Computed values

DFT (PBEsol) gives L12 ZnPt3 (Pm-3m) a volume of 15 Å³ per atom. Measurements on ZnPt3 (Pm-3m) find a volume of 14.75 Å³/atom (diffraction).